DFT results

Within r2SCAN, orthoenstatite MgSiO3 is found to have a volume of 10.4 Å³ per atom. Experiment gives it a volume of 10.41 Å³/atom (diffraction).
YF3 (#63) was studied in HSE06, where its computed least direct gap equals 9.86 eV.
BaNb2O5 (#65) was studied in r2SCAN, where its magnetic moment equals 0.00 μB per atom.
Li2PtCd (#216) was studied in r2SCAN, where its share of sunlight that a flat surface absorbs equals 28 %, its plasmonic quality −ε1/ε2 at 633 nm equals 1.24, its reflectance at 633 nm equals 74 %, its transmittance of daylight through a film 10 nm thick equals 39 %, its contrast of the reflectance between polarisations at 633 nm equals 0 points and its ratio of the second-greatest to the greatest of the three principal plasma energies equals 1.
Li2Ca2S3 (#166) was studied in r2SCAN+rVV10, where its volume equals 19.6 Å³ per atom.
Na2AgSbS3 (#8) was studied in r2SCAN, where its electron effective mass equals 0.61 electron masses.
Within r2SCAN, AcTcSi (P4/nmm) is found to have a density of 8.24 g/cm³, an energy above competing phases of -4 meV/atom, a cohesive energy of 5.36 eV/atom and a states at Fermi level of 0.69 per eV per atom.
Within r2SCAN+rVV10, In2NbS2 (#160) is found to have a least plasma energy over polarisations of 1.52 eV, a share of sunlight that a flat surface absorbs of 38 %, a plasmonic quality −ε1/ε2 at 633 nm of 0.61 and a reflectance at 633 nm of 64 %.